DFT results

monoclinic CdHg$_2$Te$_3$ (C2, No. 5), +1.5% strain applied along the [100] axis by HSE06@PBE => calculated band gap 0.8 eV
Ge2SbGaTe5 (P3m1), -0.75% biaxial strain in the (0001) plane by rev-vdW-DF2 => V/N 28 Å^3/atom
tetragonal CSi$_5$ (I-4m2, No. 119) by GFN1-xTB (tight binding) => density of electronic states g(E) within roughly 0.2 eV on either side of the Fermi level 0.048 states/eV per atom
InScO3 (C2/m), at 10 GPa by PBEsol => calculated E$_g$ (direct) 3.213 eV
L10 PtZn (P4/mmm), -3.6% biaxial strain in the (001) plane by MACE-MPA-0 (machine-learned potential) => V/N 14 Å^3/atom; vs experiment: unstrained PtZn (P4/mmm): volume 14.40 Å³/atom (diffraction)
rhombohedral In$_2$Ga$_2$AlP$_5$ (R3m, No. 160), -1.2% (0001) biaxial strain by r²SCAN => lattice constant a 3.934 angstrom, unit cell dimension c 49.30 angstrom, D$_{calc}$ 4.154 g/cc, average nearest-neighbour interatomic distance 2.400 angstrom, shortest Al–neighbor distance in the first coordination shell 2.365 angstrom, d$_{max}$ from Al to its first coordination shell 2.393 angstrom
rhombohedral PbSnSSe (R3m, No. 160) by PET-MAD-S 1.6 (machine-learned potential) => V/N 27 Å^3/atom
orthorhombic titanium orthosilicate (Pmma, No. 51) by LDA => V/N 20 Å^3/atom
HfSnO4 (Cmmm) by PBE0@PBE => calculated E$_g$ (direct) 5.110 eV
InGa2Al2N5 (R3m) by PET-MAD-S 1.6 (machine-learned potential) => V/N 12 Å^3/atom
rhombohedral In$_3$GaSbP$_3$ (R3m, No. 160), -1% (0001) biaxial strain by r²SCAN => calculated E$_g$ (direct) 0.410 eV
tetragonal Tm$_5$Co$_2$Bi (I4/mcm, No. 140) by PBE => lattice constant a 7.403 angstrom, unit cell dimension c 14.12 angstrom
hexagonal Mo$_3$CrN$_4$ (P-6m2, No. 187), -0.8% (0001) biaxial strain by PBEsol => V/N 9 Å^3/atom
C14 HfAl$_2$, under biaxial strain of +3% in the (0001) plane, other dimensions fixed by r²SCAN => average nearest-neighbour interatomic distance 2.791 angstrom, shortest Hf–neighbor distance in the first coordination shell 3.114 angstrom, d$_{max}$ from Hf to its first coordination shell 3.302 angstrom
SbNbC$_2$, sheet, in-plane uniaxial ε = +2.4%, ⊥ shortest lattice translation by HSE06@PBE (remark: doubtful) => electron affinity 4.7 eV
rhombohedral GaAl$_7$P$_8$ (R3m, No. 160) by PET-MAD-S 1.6+D3(BJ) (machine-learned potential) => softest optical mode frequency at q = 0 (negative if unstable) 47.48 cm^-1